Calculations on N<sub>8</sub>PbSi<sub>5</sub> [Pm, no. 6] with GFN1-xTB (tight binding) (remark: without LO-TO splitting) yield a highest zone-center phonon of 969 cm-1.
With PBE+D3(BJ), we obtain for As<sub>2</sub>Se<sub>3</sub> (arsenic triselenide) [C2/m, no. 12] (remark: without LO-TO splitting) a highest zone-center phonon of 241 cm-1.
Calculations on SrSi<sub>2</sub> (strontium disilicide) [P4<sub>1</sub>32, no. 213] ((111) plane strained biaxially by -3%) with r2SCAN (remark: without LO-TO splitting) yield a highest zone-center phonon of 452 cm-1.
Calculations on ScAsO<sub>4</sub> (scandium arsenate) [I-4, no. 82] with revPBE+D3(BJ)-ATM (remark: without LO-TO splitting) yield a highest zone-center phonon of 883 cm-1.
Calculations on O<sub>4</sub>SiSn [P-42<sub>1</sub>m, no. 113] (in the SnGeO<sub>4</sub> lattice) with PBE (remark: without LO-TO splitting) yield a highest zone-center phonon of 719 cm-1.
Calculations on B2 iron monoaluminide (+1% strain applied along the [001] axis) with MACE-MPA-0 (machine-learned potential) (remark: without LO-TO splitting) yield a highest zone-center phonon of 294 cm-1.
With PBE+D3(BJ), we obtain for HgMgSeTe [Pmm2, no. 25] (remark: without LO-TO splitting) a highest zone-center phonon of 290 cm-1.
Calculations on GeSi<sub>3</sub> [P2<sub>1</sub>/m, no. 11] (at 1.5 gigapascals) with Tersoff (force field) (remark: without LO-TO splitting) yield a highest zone-center phonon of 539 cm-1. In the lab, Si0.75Ge0.25 (diamond-type random alloy, Fd-3m) shows a highest zone-centre phonon of 502 cm⁻¹ (film, 300 K, Raman scattering).
With PBE+D3, we obtain for rutile magnesium fluoride [P4<sub>2</sub>/mnm, no. 136] ((001) plane strained biaxially by -3.6%) (remark: without LO-TO splitting) a highest zone-center phonon of 536 cm-1. Measurements on unstrained MgF2 (rutile, P42/mnm) find a highest zone-centre phonon of 511.2 cm⁻¹ (single crystal, 300 K, Raman spectroscopy).
With PET-OMat-S (machine-learned potential), we obtain for fluorite-type CoSi2 [Fm-3m] (+2% uniaxial strain along [111]) (remark: without LO-TO splitting) a highest zone-center phonon of 341 cm-1.
With PBEsol, we obtain for a two-dimensional crystal of MoSe<sub>4</sub>W (-0.75% in-plane uniaxial strain perpendicular to the shortest lattice vector) (remark: without LO-TO splitting) a highest zone-center phonon of 344 cm-1.
Calculations on HfN<sub>2</sub>Zr [P4/nmm, no. 129] with PBEsol (remark: without LO-TO splitting) yield a highest zone-center phonon of 538 cm-1.